First-principles data

LDA gives the point defect Seᵢ⁰ in Ga₄Se₃S (space group No. 44) (32-atom supercell, referenced to the pure elements) (remark: doubtful: it includes the strain energy of another functional's geometry) a formation energy of 1.45 eV.

RPBE predicts that the (112̄0) surface of PbCaTe₂ (space group No. 166) (6.8 Å slab) has an electron affinity of 3.63 eV.

HSE predicts that MoCaO₄ (space group No. 88) has a calculated smallest direct gap of 4.862 eV. Experimentally, it has a band gap of 3.79 eV (tetragonal scheelite, powder, UV-vis diffuse reflectance).

HSE predicts that a neutral S vacancy in a sheet of HfS2 (36-atom cell) (remark: doubtful) has a net spin moment of the cell of 0.000 μB.

PBE+D3 predicts that Zn₂SSe (space group No. 5) has a volume of 21.2 Å³/atom.

WC gives the point defect Mg(Sc) in AlGa₂ScO₆ (space group No. 146) (on 1 of 4 sublattice sites) a calculated widest gap near the Fermi level of 3.668 eV and a calculated gap between filled and empty levels of 0.000 eV.

GGA-PBE predicts that the point defect Pb(Ga) (site 2 of 2) in Al₃Ga₂InN₆ (space group No. 1) (on 1 of 4 sublattice sites) has a substitution energy of 4.40 eV.

rev-vdW-DF2 predicts that a two-dimensional crystal of α-GeS (2 layers thick) has an electron affinity of 3.71 eV. Experimentally, GeS (Pnma) has an electron affinity of 4.11 eV (photoemission ionisation energy minus band gap).